Nb2CrB2 (P4/mbm): calculated and measured properties

### Lattice constant c
| source | value | notes |
|---|---|---|
| DFT (PBEsol) | 3.222 Å | calculated |
| DFT (PBE) | 3.25 Å | calculated |
| measured | 3.24 Å | powder, experimental cell quoted from ICSD 613529 |

### Lattice constant a
| source | value | notes |
|---|---|---|
| DFT (PBEsol) | 5.894 Å | calculated |
| DFT (PBE) | 5.946 Å | calculated |
| measured | 5.925 Å | powder, experimental cell quoted from ICSD 613529 |